First-principles data

PtNi2Ge (I-4m2) by MACE-MPA-0 (machine-learned potential) => shear modulus (Hill average) 42.97 GPa, Young's modulus (Hill average) 120.0 GPa, elastic constant C11 229.4 GPa, elastic constant C12 192.0 GPa, elastic constant C13 168.2 GPa, elastic constant C33 217.6 GPa
Ge4H8N2S2 (C2/c) by HSE (remark: doubtful: it includes the strain energy of another functional's geometry) => formation energy 0.09 eV per atom
BaGeSi (P213) by HSE => calculated smallest direct gap 0.458 eV
TaCoNi2 (P4/mmm) by GGA-PBEsol => elastic Debye temperature 464.6 K
Sr₂Pd₄As₃Sb (#115) by optB88-vdW => density of states within about 0.2 eV of the Fermi level 0.514 states/eV per atom
Zr₂Ir₂Al₃Ga (#8), +1% biaxial strain in the (010) plane by LDA => density of states within about 0.2 eV of the Fermi level 0.480 states/eV per atom
TlMgSbBr6 (P-31c) by PET-OMat-S (machine-learned potential) => bulk modulus 14 GPa
SrCu₄Sb₄ (#87), on the lattice of SrAu4Sb4 by r²SCAN => density of states within about 0.2 eV of the Fermi level 0.355 states/eV per atom
Li₅Co₂S₄Br (#44) by HSE => calculated smallest direct gap 3.151 eV, largest spin moment on one atom 2.299 μB
Mg₂AuCu₃ (#166) by HSE (remark: doubtful: it includes the strain energy of another functional's geometry) => formation energy -0.24 eV per atom
Ga3Al5As3Sb5 (R3m) by r²SCAN => bulk modulus 60 GPa
C₁₂H₁₂S₄ (#14), at 4 GPa by rVV10 (remark: without LO-TO splitting) => highest zone-center phonon 3056 cm⁻¹
HfZrSi₂C₄ (#156), +3% biaxial strain in the (0001) plane by r²SCAN => strain normal to the (0001) plane -1.806 %
NO₂ (#14) by rev-vdW-DF2 (remark: doubtful) => electron effective mass 4.31 electron masses
VMo₂Se₆ (#162) by HSE => calculated band gap 0.00 eV
Cu₂CdSiS₄ (#40) by PBEsol+D3 => density of states within about 0.4 eV of the Fermi level 0.236 states/eV per atom
Mo3ReS8 (P-6m2) by MACE-MPA-0 (machine-learned potential) (remark: doubtful: it includes the strain energy of another functional's geometry) => formation energy -0.73 eV per atom
Ta₃NbW₂Ag₂ (#25), at 3 GPa by r²SCAN => longest distance from W to its first shell of neighbours 2.756 Å, change in volume -1.502 %
Mg₇S₅SeTe (#160) by PET-OMat-S (machine-learned potential) => volume 25.0 Å³ per atom
CrMoN₂ (#164) by r²SCAN => density of states within about 0.2 eV of the Fermi level 0.649 states/eV per atom, mean Fermi velocity 4.475 10⁵ m/s
HfVSeTe₃ (#6), on the lattice of HfNbSeTe3 by optB86b-vdW => density of states within about 0.2 eV of the Fermi level 0.515 states/eV per atom, spin polarisation near the Fermi level 63.71 %, largest spin moment on one atom 1.426 μB
LaF₃ (#194) by r²SCAN => formation energy -4.53 eV per atom; vs measured: LaF3 (hexagonal, P-3c1): formation enthalpy = -1731.8 kJ/mol (298 K)
In2Se3 (R-3m), at 2 GPa by r²SCAN => volume 24.0 Å³ per atom; vs measured: In2Se3 (R-3m) at ambient pressure: volume = 27.85 Å³/atom (diffraction)
α-cristobalite GeO₂ (#92), -2% uniaxial strain along [100] by PET-OMAD-S (machine-learned potential) => energy relative to the unstrained cell 0.765 meV/atom, uniaxial stress, positive in tension -0.852 GPa
BaIrRh2In4 (R-3m) by LDA => calculated band gap 0.00 eV
CaZrN₂ (#123), P2/m order with 67% unlike pairs by PET-OMAD-S (machine-learned potential) => volume 12.6 Å³ per atom
SrLaGa₈ (#12), +1.5% biaxial strain in the (001) plane, other dimensions held by r²SCAN => mean distance to the nearest neighbour 2.737 Å, shortest distance from Ga to its first shell of neighbours 2.521 Å, longest distance from Ga to its first shell of neighbours 2.648 Å
MgGa₂SnO₆ (#164) by r2SCAN+D3(BJ) => calculated band gap 1.03 eV
ZnZrN₂ (#141) by PET-MAD-S 1.6 (machine-learned potential) => formation energy -1.08 eV per atom
Mn₂GaAl (#123) by PBEsol+SOC => density of states within about 0.2 eV of the Fermi level 0.809 states/eV per atom, largest spin moment on one atom 1.830 μB, largest orbital moment on one atom, in size 0.031 μB
Sn₄Se₃Te, atomically thin sheet, +0.75% biaxial strain in its plane by SCAN+rVV10 => hole mass (harmonic mean over directions) 0.205 m_e
CoNiPt2 (P-6m2) by LDA => density of states within about 0.2 eV of the Fermi level 1.328 states/eV per atom, spin polarisation near the Fermi level -69.57 %, largest spin moment on one atom 1.874 μB